DFT results

1. Mn<sub>5</sub>CoPd<sub>3</sub>Pt (P4mm, no. 99): r²SCAN calculated VBM–CBM gap 0.00 eV
2. Ti<sub>2</sub>Mo<sub>3</sub> (R-3m, no. 166): GGA-PBEsol ΔH<sub>f</sub> -0.15 eV per atom
3. LaBi2 (Cmmm): SevenNet-l3i5 (machine-learned potential) compression modulus 51 GPa
4. monoclinic BaBiO<sub>3</sub> (C2/m, no. 12), 3 GPa: HSE a-axis lattice constant 10.52 Å, cell length b 6.083 Å, lattice parameter c 6.145 Å, volumetric mass density 8.165 g cm⁻³, avg. NN distance r<sub>NN</sub> 2.227 Å, shortest Bi–X distance (X in the first shell) 2.095 Å; vs measured: BaBiO3 (monoclinic distorted perovskite, C2/m): a = 6.182, b = 6.136, c = 8.663 Å (ceramic, 300 K, X-ray powder diffraction, on the paper's own axes); BaBiO3 (orthorhombic) at ambient pressure: density 7.88 g/cm³
5. Ni<sub>2</sub>Au<sub>3</sub>CuSn<sub>6</sub> (P-31m, no. 162), under biaxial strain of -0.5% in the (0001) plane: r²SCAN volume 19.8 Å^3/atom
6. ZnSnS (Cmcm, no. 63), 1 GPa: r2SCAN+rVV10 DOS within ~0.2 eV of E<sub>F</sub> 0.237 states/eV per atom
7. 3R-CuAlO<sub>2</sub>, uniaxial strain ∥ [0001]: -2%: GGA-PBEsol (remark: doubtful) harmonic mean of the directional hole effective masses 2.824 m_e; vs measured: unstrained CuAlO2 (delafossite 3R, R-3m): hole mass 0.6 m_e (single crystal, in the basal plane, 300 K, ARPES)
8. Ni<sub>3</sub>AlZn<sub>2</sub>Ga (C2/m, no. 12): r²SCAN shortest Zn–X distance (X in the first shell) 2.447 Å, maximum distance from Zn to its first-shell neighbors 2.466 Å
9. La<sub>2</sub>Sc<sub>4</sub>As<sub>2</sub>S (Cm, no. 8): HSE calculated VBM–CBM gap 0.00 eV
10. ZnHg<sub>3</sub>TeSe<sub>3</sub> (Cm, no. 8): PET-OMat-S+D3(BJ) (machine-learned potential) ΔH<sub>f</sub> -0.22 eV per atom
11. Ti<sub>3</sub>Co<sub>2</sub>Cu (P4/mmm, no. 123): GGA-PBEsol ΔH<sub>f</sub> -0.28 eV per atom
12. BaLaFeTaO<sub>6</sub> (Cm, no. 8): GGA-PBEsol DOS within ~0.2 eV of E<sub>F</sub> 0.417 states/eV per atom, electron spin polarization in an energy window around E<sub>F</sub> -100 %, highest spin moment of any atom 3.571 Bohr magnetons
13. Co3Ga (I4/mmm): LDA+SOC DOS within ~0.2 eV of E<sub>F</sub> 1.600 states/eV per atom, highest spin moment of any atom 1.374 Bohr magnetons, largest orbital moment magnitude on any atom 0.066 Bohr magnetons
14. Pb2CdSnSe4 (P3m1): LDA (remark: doubtful: it includes the strain energy of another functional's geometry) ΔH<sub>f</sub> -0.27 eV per atom
15. FeAlGe (Pnma, no. 62): WC DOS within ~0.4 eV of E<sub>F</sub> 0.270 states/eV per atom, electron spin polarization in an energy window around E<sub>F</sub> 38.12 %, highest spin moment of any atom 1.128 Bohr magnetons
16. PdN2F14 (I4/m), +1.5% biaxial strain in the (001) plane: HSE06+D3 calculated VBM–CBM gap 4.75 eV
17. MoPt<sub>5</sub>Cu<sub>4</sub> (P4/mmm, no. 123), under biaxial strain of +1% in the (001) plane: SOGGA DOS within ~0.2 eV of E<sub>F</sub> 0.817 states/eV per atom
18. Cd<sub>4</sub>ZnGaN<sub>2</sub> (P-6m2, no. 187): r2SCAN+rVV10 DOS within ~0.2 eV of E<sub>F</sub> 0.338 states/eV per atom
19. CoTi<sub>2</sub>S<sub>4</sub> (C2/m, no. 12), 6 GPa: PBEsol+DMFT largest screened d-shell local moment in the paramagnetic phase 0.640 Bohr magnetons, maximum instantaneous local moment of a d shell 1.534 Bohr magnetons, quasiparticle mass enhancement 1.785
20. Pb<sub>2</sub>ZnHgTe<sub>4</sub> (P2/m, no. 10), 3 GPa: GGA-PBEsol volume 27.4 Å^3/atom
21. PdSe2 (Pa-3): PET-MAD-S 1.6 (machine-learned potential) volume 20.5 Å^3/atom; vs measured: PdSe2 (Pbca): volume 21.20 Å³/atom (diffraction)
22. PbCd<sub>3</sub>Te<sub>4</sub> (R3m, no. 160): GGA-PBEsol volume 36.9 Å^3/atom
23. beta-NaFeO2-type MgSiN<sub>2</sub>, 6 GPa: WC electron effective mass 0.38 m_e
24. WCo<sub>2</sub>Pt (P4/mmm, no. 123): GGA-PBEsol average electron speed at the Fermi level 2.210 10⁵ m/s, G<sub>Hill</sub> 153.1 GPa, Young's modulus (Voigt–Reuss–Hill average) 394.5 GPa, C<sub>11</sub> 490.7 GPa, C<sub>12</sub> 223.5 GPa, C<sub>13</sub> 237.3 GPa
25. ThZrTiO<sub>6</sub> (Cm, no. 8), uniaxial ε_[100] = +1.6%, ε<sub>⊥</sub> = 0: HSE06+BSE (remark: doubtful) binding energy of the first direct exciton 0.908 eV, energy of the first bright exciton 4.196 eV, n(589 nm) with excitonic effects 2.215
26. TiTaMo5 (Fmm2): BEEF-vdW ΔH<sub>f</sub> -0.06 eV per atom
27. Ti<sub>4</sub>MnCu (P4/mmm, no. 123): optB86b-vdW DOS within ~0.2 eV of E<sub>F</sub> 1.288 states/eV per atom
28. Cs<sub>2</sub>AgAuCl<sub>6</sub> (I4/mmm, no. 139), uniaxial ε_[001] = +2.4%, ε<sub>⊥</sub> = 0: rSCAN harmonic mean of the directional hole effective masses 0.380 m_e
29. TaRh (Cmmm): PBEsol+SOC calculated VBM–CBM gap 0.00 eV; vs measured: TaRh (phase not stated): band gap 0 eV (a metal, no gap)
30. Mg<sub>3</sub>NbAu<sub>4</sub> (P4/mmm, no. 123): r²SCAN DOS within ~0.2 eV of E<sub>F</sub> 0.388 states/eV per atom
31. RhSeBr (P3m1): r2SCAN+rVV10 compression modulus 37 GPa
32. Y3Pd2Hg4 (C2/m): GGA-PBEsol volume 21.7 Å^3/atom